First-principles data

compound	symmetry	experiment	functional	spin moment of Ce [μB]
In<sub>5</sub>RhCe	P4/mmm	ordered moment = 0.75 μB (for Ce)	DFT (PBE)	0.70
Bi<sub>4</sub>Pd<sub>3</sub>Ce<sub>3</sub>	I-43d	-	BLYP	0.74
CeN	Fm-3m	-	PBE0	0.93
NiCeC<sub>2</sub>	Amm2	ordered moment = 0.25 μB (orthorhombic NiCeC2 type, for Ce, neutron diffraction)	HSE06+D3	0.99
CeB4	P4/mbm	-	rVV10	0.00